Calculated properties

4H-Ag, ε_[11-20] = -2.4%, uniaxial; PBEsol; volume per atom: 16.6 Å³/atom [experiment: unstrained Ag (P63/mmc): volume 18.04 Å³/atom (diffraction)]
orthorhombic CdO3Sn [Cmcm, no. 63]; r²SCAN+rVV10; volume per atom: 11.9 Å³/atom